Simulation summary

aluminum nitride (AlN) in F-43m
functional: PET-OMat-S (machine-learned potential)
average volume per atom: 10.7 Å³ per atom
observed: AlN (P63mc): volume = 10.43 Å³/atom (diffraction)

CdCN2 in C2/m
functional: rev-vdW-DF2
average volume per atom: 13.5 Å³ per atom
observed: CdCN2 (R-3m): volume = 13.10 Å³/atom (diffraction)

cubic Ti2C
functional: MACE-MPA-0 (machine-learned potential)
average volume per atom: 13.3 Å³ per atom

chalcopyrite CuTlSe2
functional: MACE-MPA-0 (machine-learned potential)
average volume per atom: 26.6 Å³ per atom
observed: volume = 24.81 Å³/atom (diffraction)

cobalt nickel silicide (CoNiSi2) in Pmn21
functional: PBE
average volume per atom: 12.0 Å³ per atom

tetragonal perovskite NaTaO3
functional: PBE
average volume per atom: 12.3 Å³ per atom
observed: NaTaO3 (Pnma): volume = 12.54 Å³/atom (diffraction)

silver aluminum chloride (AgAlCl4) in P-1
functional: PET-OMat-S+D3(BJ) (machine-learned potential)
average volume per atom: 22.4 Å³ per atom

cadmium indium aluminum oxide (CdInAlO4) in R3m
functional: PBEsol
average volume per atom: 12.3 Å³ per atom

CoPdNi intermetallic in I4mm
functional: PBE
average volume per atom: 12.5 Å³ per atom

WSSe in P-3m1
functional: PBE+D3(BJ)
average volume per atom: 18.6 Å³ per atom

Ba4Hf2ZrPbO12 in I4/mmm
functional: SevenNet-l3i5+D3(BJ) (machine-learned potential)
average volume per atom: 15.0 Å³ per atom

Zn5Se2Te3 in R3m
functional: Stillinger-Weber (force field)
average volume per atom: 26.1 Å³ per atom

indium aluminum sulfide (InAlS3) in R3c
functional: PET-OMat-S (machine-learned potential)
average volume per atom: 19.9 Å³ per atom

sodium telluride (Na2Te) in Fm-3m
functional: PET-OMat-S (machine-learned potential)
average volume per atom: 32.9 Å³ per atom
observed: volume = 32.60 Å³/atom (diffraction)

LiNbO3-type ZnGeO3
functional: PBE
average volume per atom: 9.9 Å³ per atom

In2PSb in R-3m
functional: PBE
average volume per atom: 25.0 Å³ per atom